In experiments on unstrained Sr2OI2 (Ibam), the volume is 31.09 Å³/atom (173 K, diffraction). SCAN+rVV10 predicts that Sr2OI2 (Ibam) (-1% biaxial strain in the (100) plane) has an average volume per atom of 31.4 Å³/atom.